Simulation summary

Within DFT (PBEsol), trigonal ordered In₀.₅Ga₀.₅P (P3m1) (+2.4% uniaxial strain along [0001]) is found to have a lattice parameter a of 3.965 Å, a lattice parameter c of 6.750 Å, a crystal density of 4.455 g cm⁻³, an average nearest-neighbor distance of 2.423 Å, a d_min(Ga–first shell) of 2.387 Å and a longest Ga bond length in the first coordination shell of 2.418 Å. In experiments on NaCl (Fm-3m) at ambient pressure, a = 5.64 Å (298 K). In experiments on NaCl (cubic, Fm-3m) at ambient pressure, the density is 2.163 g/cm³ (single crystal, 298 K). rock-salt NaCl (Fm3̄m) (at 2 GPa) was studied in DFT (PBEsol), where its lattice parameter a equals 5.471 Å, its crystal density equals 2.370 g cm⁻³, its average nearest-neighbor distance equals 2.736 Å, its d_min(Na–first shell) equals 2.736 Å, its longest Na bond length in the first coordination shell equals 2.736 Å and its relative change in volume ΔV/V0 equals -6.175 %.